Computed values

At the PET-OMat-S (machine-learned potential) level, Li3CaMnP3 in R-3 shows a bulk elastic modulus of 45 GPa. According to GGA-PBEsol, the hafnium tantalum carbide HfTaC₂ in R3̄m has an atomic volume of 11.5 Å³ per atom. At the vdW-DF-cx level, LiPtIn2 in Fm-3m shows an elastic tensor component C44 of 55.89 GPa, a Poisson's ratio νH in the Hill approximation of 0.347, a longitudinal wave velocity of the polycrystalline aggregate of 3.553 km/s, a vt (polycrystal) of 1.718 km/s and a Debye temperature (elastic) of 219.8 K. At the GGA-PBE level, the beryllium magnesium oxide Be₃MgO₄ in I4̄2m shows a Hill shear modulus of 99.26 GPa, an aggregate Young's modulus Y (VRH) of 251.2 GPa, an elastic tensor component C11 of 277.3 GPa, an elastic tensor component C12 of 128.6 GPa and an elastic tensor component C13 of 140.7 GPa. According to r2SCAN meta-GGA, the indium copper aluminum oxide InCuAl₂O₄ in P6̄m2 (remark: without LO-TO splitting) has a maximum zone-center phonon frequency (no LO-TO splitting) of 822 cm^-1. At the LAK level, the barium aluminum zirconium oxide BaAl₂ZrO₆ in R32 shows a calculated minimum direct band gap of 3.571 eV. At the GGA-PBE level, hcp lutecium (-0.75% strain applied along the [0001] axis) (remark: without LO-TO splitting) shows a maximum zone-center phonon frequency (no LO-TO splitting) of 126 cm^-1. According to GGA-PBEsol, Cu2PF in P-4m2 has a ΔEf of -0.44 eV/atom. At the GFN1-xTB (tight binding) level, ordered Sn₀.₃₇₅Ge₀.₃₇₅Si₀.₂₅ in P3m1 shows an atomic volume of 26.6 Å³ per atom. At the DFT-LDA level, ordered In₀.₄Ga₀.₆N in R3m (remark: doubtful: the gap is so narrow that the bands may be inverted) shows a directionally averaged hole effective mass (harmonic mean) of 0.148 m₀. At the GGA-PBE level, the manganese indium gallium oxide MnInGaO₄ in R3m (remark: not the ground state) shows a DOS near EF (about ±0.2 eV) of 0.097 states/eV per atom, a spin polarisation near the Fermi level of 74.01 % and a maximum spin magnetic moment on a single atom of 3.893 Bohr magnetons. At the DFT-LDA level, hexagonal close-packed molybdenum shows a DOS near EF (about ±0.2 eV) of 1.279 states/eV per atom and an average band velocity magnitude at EF of 5.273 10⁵ m/s. At the GGA-PBE level, Ag2NiSn in Pm (+1.2% biaxial strain in the (001) plane) shows a largest Sn–ligand distance in the first coordination shell of 3.266 angstrom and an out-of-plane strain ε⊥ for the (001) orientation of -1.178 %. According to rVV10, lead(II) zirconate in Pm3̄m (P = 5 GPa) has a calculated bandgap energy of 2.30 eV. At the GGA-PBE level, W2MoSi6 in C222 shows a frequency of the lowest Γ-point optical mode (negative values denote imaginary frequencies) of 152.7 cm^-1. At the HSE03 level, the bismuth iron aluminum oxide Bi₂FeAlO₆ in C2/m (P = 8 GPa) shows a calculated bandgap energy of 0.00 eV. At the GGA-PBEsol level, Pb2TiZrO6 in I4mm shows a calculated bandgap energy of 2.16 eV. According to GGA-PBE, intermetallic MnCo₂Pd in P4mm has a DOS near EF (about ±0.2 eV) of 0.713 states/eV per atom, an average band velocity magnitude at EF of 3.092 10⁵ m/s, a spin polarisation near the Fermi level of -48.81 % and a maximum spin magnetic moment on a single atom of 3.438 Bohr magnetons. At the SevenNet-0 (machine-learned potential) level, intermetallic Ag₄CuAuIn₂ in Pmm2 shows a frequency of the lowest Γ-point optical mode (negative values denote imaginary frequencies) of 45.95 cm^-1. At the GGA-PBE level, fcc Sb in Fm-3m shows a DOS near EF (about ±0.2 eV) of 0.721 states/eV per atom and an average band velocity magnitude at EF of 13.39 10⁵ m/s. According to GGA-PBEsol, intermetallic Pd₂Pb₃ in P3̄m1 has a density of 11.98 g/cm^3, a mean nearest-neighbor separation of 2.890 angstrom, a lattice parameter a of 4.667 angstrom, a lattice constant c of 6.134 angstrom and a mean radius of the first coordination shell around the lead site of 3.120 angstrom. At the r2SCAN meta-GGA level, the chromium copper arsenide CrCuAs in P6̄2m (remark: not the ground state) shows a DOS near EF (about ±0.2 eV) of 0.262 states/eV per atom, a spin polarisation near the Fermi level of 97.95 % and a maximum spin magnetic moment on a single atom of 3.675 Bohr magnetons. According to GGA-PBEsol, fluorite-type tin(IV) oxide (remark: without LO-TO splitting) has a maximum zone-center phonon frequency (no LO-TO splitting) of 517 cm^-1. When SnO2 (rutile, P42/mnm) is measured, the highest zone-centre phonon is 779.5 cm⁻¹ (powder, 80 K, Raman spectroscopy). At the r2SCAN meta-GGA level, A15 Nb3Al in Pm-3n shows a lattice parameter a of 5.180 angstrom, a density of 7.305 g/cm^3, a mean nearest-neighbor separation of 2.666 angstrom, a shortest Nb–neighbor distance in the first coordination shell of 2.590 angstrom and a largest Nb–ligand distance in the first coordination shell of 3.172 angstrom. As measured, it has a = 5.187 Å (A15, pressed powder fired in helium) and a density of 7.272 g/cm³ (X-ray).